Computed values

Within GGA-PBE, a Nb substitutional on Hf in Au1 Hf2 (space group I4/mmm) (5.56% Nb doping) is found to have an a of 3.247 Å, a c of 11.68 Å, an average nearest-neighbor distance at the 12-coordinate dopant site of 3.089 Å and a per-atom volume change ΔV/V0 of -0.570 %.

Within GGA-PBEsol, O5 Ru1 W1 (space group Amm2) is found to have an a of 3.737 Å, a cell length b of 3.899 Å, a c of 12.30 Å, a density of 6.763 g/cm3, an average nearest-neighbour interatomic distance of 1.880 Å and a minimum distance between any two atoms of 1.793 Å.

Within r²SCAN, Ge2 O8 Si1 Sn1 (space group Cmmm) is found to have an a of 6.218 Å, a cell length b of 6.336 Å and a c of 5.847 Å.

Nb2AsP (space group Imm2) was studied in GGA-PBEsol, where its a equals 3.355 Å, its cell length b equals 3.402 Å, its c equals 11.44 Å, its density equals 7.418 g/cm3, its average nearest-neighbour interatomic distance equals 2.541 Å and its minimum distance between any two atoms equals 2.515 Å.

Within GGA-PBEsol, Co1 Pd1 (space group R-3m) is found to have an a of 2.637 Å and a c of 12.68 Å.

Ag substituting for Ni in ScNi2 (space group Fd-3m) (1 in 16) was studied in GGA-PBE, where its a equals 6.976 Å, its average nearest-neighbor distance at the 6-coordinate dopant site equals 2.548 Å and its per-atom volume change ΔV/V0 equals 2.641 %.

L12 MnNi3 was studied in GGA-PBE, where its a equals 3.566 Å. In the lab, it shows a = 3.58 Å (cP4).

Within r²SCAN+D3(BJ), Hf4 S12 Sn1 Ti1 (space group P-1) is found to have an a of 6.878 Å, a cell length b of 6.879 Å, a c of 9.506 Å, a density of 5.328 g/cm3, an average nearest-neighbour interatomic distance of 2.502 Å and an avg. interlayer spacing of 5.857 Å.

Within r²SCAN, Ta1 W1 (space group P2/m) is found to have an a of 2.814 Å, a cell length b of 4.565 Å, a c of 10.50 Å, a density of 18.02 g/cm3, an average nearest-neighbour interatomic distance of 2.750 Å and a lattice parameter β (conventional cell) of 94.60 deg.

Within GGA-PBE, a Cd substitutional on Au in Au1 Zr2 (space group I4/mmm) (site fraction 1/9) is found to have an a of 3.305 Å, a c of 11.77 Å, an average nearest-neighbor distance at the 12-coordinate dopant site of 3.087 Å and a per-atom volume change ΔV/V0 of 0.503 %.

A B substitutional on Ge (site 1 of 2) in Ge3 O8 Si1 (space group Immm) (11.1% B doping) was studied in GGA-PBEsol, where its a equals 5.621 Å, its cell length b equals 6.174 Å, its c equals 6.216 Å, its average nearest-neighbor distance at the 6-coordinate dopant site equals 1.966 Å and its per-atom volume change ΔV/V0 equals -0.377 %.

Within GGA-PBEsol, Co1 Ni1 Si4 (space group P4/mmm) is found to have an a of 3.769 Å, a c of 5.339 Å, a density of 5.036 g/cm3, an average nearest-neighbour interatomic distance of 2.300 Å and a minimum distance between any two atoms of 2.296 Å.

Within r²SCAN, O3-NaCrO2 (space group R-3m) (remark: not the ground state) is found to have an a of 2.992 Å and a c of 15.78 Å. In experiments on it, a = 2.96, c = 15.94 Å (O3).

Within r²SCAN, a Si substitutional on Al in TiSi2-type RuAl2 (6.25% Si doping) is found to have an a of 4.693 Å, a cell length b of 7.977 Å, a c of 8.773 Å, an average nearest-neighbor distance at the 10-coordinate dopant site of 2.610 Å and a per-atom volume change ΔV/V0 of -0.439 %.

Within GGA-PBEsol, Mn2 Ni3 Pt3 (space group P4mm) is found to have an a of 3.755 Å and a c of 7.236 Å.

SnSi5Ge6 (space group Pm) was studied in r²SCAN, where its a equals 6.907 Å, its cell length b equals 3.984 Å and its c equals 9.767 Å.

Within rev-vdW-DF2, Fe2 S1 Se1 (space group P4/nmm) (biaxially strained by +1.5% in the (001) plane) (remark: doubtful) is found to have an a of 3.654 Å and a c of 10.30 Å.

Within GGA-PBEsol, an In substitutional on Sn in O3 Sn1 Zn1 (space group C2/m) (site fraction 1/6) is found to have an a of 11.07 Å, a cell length b of 3.236 Å, a c of 8.020 Å, an average nearest-neighbor distance at the 6-coordinate dopant site of 2.169 Å and a per-atom volume change ΔV/V0 of -0.846 %.

Li1 Sb1 Te2 (space group R-3m) was studied in GGA-PBEsol, where its a equals 4.274 Å, its c equals 20.76 Å, its density equals 5.825 g/cm3, its average nearest-neighbour interatomic distance equals 2.994 Å and its minimum distance between any two atoms equals 2.973 Å.

Within GGA-PBE, a Zr substitutional on Hf (site 2 of 2) in Hf3 N4 Ti1 (space group P-1) (+1.5% (010) biaxial strain ({110} of the parent cubic lattice), 1 out of 12 replaced) is found to have an a of 3.149 Å, a cell length b of 5.555 Å, a c of 5.588 Å, an average nearest-neighbor distance at the 6-coordinate dopant site of 2.287 Å and a per-atom volume change ΔV/V0 of 0.135 %.

Ge1 Ni1 Pt1 Si1 (space group P4mm) was studied in GGA-PBEsol, where its a equals 3.357 Å, its c equals 4.852 Å, its density equals 10.77 g/cm3, its average nearest-neighbour interatomic distance equals 2.349 Å and its minimum distance between any two atoms equals 2.344 Å.

D022-TiGa3 was studied in GGA-PBEsol, where its a equals 3.757 Å, its c equals 8.700 Å, its density equals 6.952 g/cm3, its average nearest-neighbour interatomic distance equals 2.657 Å and its minimum distance between any two atoms equals 2.657 Å. Experiment gives it a = 3.795, c = 8.748 Å (diffraction).

A Pb substitutional on Sb (4-fold site) in La1 Pd2 Sb2 (space group P4/nmm) (25% Pb doping) was studied in r²SCAN, where its a equals 4.590 Å, its c equals 11.04 Å, its average nearest-neighbor distance at the 4-coordinate dopant site equals 2.756 Å and its per-atom volume change ΔV/V0 equals 1.160 %.

Within GGA-PBEsol, Ge1 Si1 Ta1 Ti1 (space group Pmm2) is found to have an a of 3.514 Å, a cell length b of 7.628 Å and a c of 4.636 Å.

Within GGA-PBEsol, a Te substitutional on Sb in As1 Mg2 Na2 Sb1 (space group Pmma) (site fraction 1/4) is found to have an a of 6.374 Å, a cell length b of 6.371 Å, a c of 7.388 Å, an average nearest-neighbor distance at the 9-coordinate dopant site of 3.182 Å and a per-atom volume change ΔV/V0 of 0.540 %.

Within GGA-PBE, a C substitutional on N in N1 Zr1 (space group I4/mmm) (doped with 12.5% carbon and biaxially strained by -3% in the (001) plane) is found to have an a of 3.153 Å, a c of 4.679 Å, an average nearest-neighbor distance at the 6-coordinate dopant site of 2.250 Å and a per-atom volume change ΔV/V0 of 0.466 %.

Within GGA-PBE, Al1 As5 Ga4 (space group R3m) is found to have an a of 4.064 Å, a c of 49.72 Å, a density of 4.768 g/cm3, an average nearest-neighbour interatomic distance of 2.486 Å and a minimum distance between any two atoms of 2.483 Å.

A Fe substitutional on Ni in skutterudite NiSb3 (12.5% Fe doping) was studied in GGA-PBE, where its a equals 9.230 Å, its average nearest-neighbor distance at the 6-coordinate dopant site equals 2.545 Å and its per-atom volume change ΔV/V0 equals -0.813 %.

Within GGA-PBEsol, Co4 Ge1 Si1 (space group Pmc2_1) is found to have an a of 3.716 Å, a cell length b of 7.057 Å and a c of 4.882 Å.

Within GGA-PBEsol, Sb substituting for Ti in MgB2TiO6 (space group R-3) (1 in 4) is found to have an a of 4.670 Å, a c of 14.65 Å, an average nearest-neighbor distance at the 6-coordinate dopant site of 1.997 Å and a per-atom volume change ΔV/V0 of 1.503 %.

A Ge substitutional on In in roquesite (CuInS2) (site fraction 1/8) was studied in r²SCAN, where its a equals 5.517 Å, its c equals 11.09 Å, its average nearest-neighbor distance at the 4-coordinate dopant site equals 2.451 Å and its per-atom volume change ΔV/V0 equals -0.501 %.

C54 TiGe2 (space group Fddd) was studied in r²SCAN, where its a equals 5.044 Å, its cell length b equals 8.622 Å, its c equals 8.737 Å, its density equals 6.752 g/cm3, its average nearest-neighbour interatomic distance equals 2.618 Å and its minimum distance between any two atoms equals 2.618 Å. In the lab, it shows a = 8.611, b = 5.031, c = 8.789 Å (powder XRD, on the paper's own axes) and a density of 6.69 g/cm³ (TiSi2 type, X-ray).